First-principles data

compound  symmetry  system  functional  remark  cell volume per atom [Å3/atom]  experimental value
Ti₃TaAl₂N₂  P3̄m1  [112̄0] axis strained uniaxially by -0.5%  PBEsol  -  13.0  -
Cs₂NiTeO₆  P3̄m1  -  r2SCAN-L  -  18.3  -
TlCuSe  P63/mmc  -  BEEF-vdW  -  25.6  -
ordered Si₀.₃₇₅Ge₀.₆₂₅  R3m  under biaxial strain of +3% in the (0001) plane  r2SCAN  -  22.8  -
Sc₂InTe  R3m  -  optB88-vdW  -  25.8  -
In₄Sb₃Se  Cmmm  -  MACE-MPA-0 (machine-learned potential)  -  27.7  -
Cs₂KSnOF₅  I4mm  [110] axis strained uniaxially by -2.4%  HSE06  -  20.0  -
ordered ScSn₀.₇₅Ge₀.₂₅  Pmm2  -  PBEsol  -  21.9  -
Zr₂Ta₃Cr  R3̄m  -  LAK  -  19.8  -
Fe4Co3  I4/mmm  at 8 GPa  PBEsol  -  10.6  -
K₂LiYb₃S₆  C2/m  -  r2SCAN  -  23.9  -
As₂SSe₂  C2/m  pressurized to 2 GPa  vdW-DF-cx  -  22.1  -
ordered Sr₀.₅Ca₀.₅Ni₄Sn₂  I422  under biaxial strain of +2.4% in the (110) plane  PET-OMat-S (machine-learned potential)  -  17.2  -
CdAl2GeO6  P-3m1  -  rev-vdW-DF2  -  11.3  -
Cu₂ZnGeTe₄  I4̄  -  vdW-DF2  -  31.1  -
Lu₅Se₄O  I4/mmm  -  HSE06  -  20.8  -
Ag7Cu  C2/m  -  r2SCAN  -  16.6  -
UAs  Pm3̄m  -  rVV10  -  22.5  UAs (Fm-3m): volume = 23.96 Å³/atom (diffraction)
PtNi₈  I4/mmm  -  PBEsol  -  11.0  -
NbCo₃NiAg  Cc  -  r2SCAN  doubtful  12.8  -
Mn2FePtCo2  P4mm  -  MACE-MPA-0 (machine-learned potential)  -  12.9  -
ordered Ga₁.₅Al₁.₅P₂N  P3m1  -  r2SCAN  -  16.9  -
FrCsPtH₂  I4mm  -  r2SCAN  -  27.1  -
YTiNO₂  I2₁2₁2₁  -  r2SCAN  -  11.5  -